Computed values

compound  space group  measured  functional  volume [Å³/atom]
AuSbTe  C2/c  -  r2SCAN+rVV10  27.2
ordered Mg0.5Zn0.5Br2  Cmcm, #63  -  DFT-r2SCAN  27.4
KCaLa(O2)F4  Cm, #8  -  DFT-PBEsol  16.1
Li2BaMo2O8  C2/c, #15  -  DFT-r2SCAN  16.5
Ta3Te4  P63/m, #176  -  rev-vdW-DF2  25.7
InAl2F7  Pmc21, #26  -  DFT-r2SCAN  12.5
ScHf2NbN4  Cmmm  -  DFT-r2SCAN  11.3
Zr3TiO8  I-42m  -  DFT-r2SCAN  11.1
K2GeTe4  Pnma, #62  K2GeTe4 (P21/c): volume = 37.42 Å³/atom (diffraction)  DFT-r2SCAN  36.6
Zr2CH2  P-3m1, #164  -  optB86b-vdW  10.6
L21 DyCu2In  -  volume = 17.91 Å³/atom (diffraction)  DFT-r2SCAN  17.7
Na2Fe4CrV5O16  C2221, #20  -  r2SCAN+U  10.7
OsIr3Al4  R-3m, #166  -  DFT-r2SCAN  13.4
AgAuGaAlTe4  I-4, #82  -  DFT-r2SCAN  30.4
SrWON2  Pna21, #33  -  rev-vdW-DF2  13.0
CsYO2  P63/mmc, #194  -  r2SCAN+rVV10  18.2
ordered SrMg2In0.75Ga0.75Al0.5N4  Pm, #6  -  DFT-r2SCAN  13.4
Mg8CuAg7Sb8  C2, #5  -  r2SCAN+rVV10  21.7
ScTaN2  P63/mmc  -  DFT-r2SCAN  10.7
SnS  Pca21, #29  SnS (Pnma): volume = 24.19 Å³/atom (diffraction)  r2SCAN+rVV10  27.0
HfTa13C7  P3, #143  -  DFT-r2SCAN  13.9
BeAl2SiN4  I-42m, #121  -  DFT-r2SCAN  9.4
Re7Ir  P63/mmc  -  DFT-r2SCAN  14.6
Cs6PdTa4F28  P-1, #2  -  r2SCAN+rVV10  18.5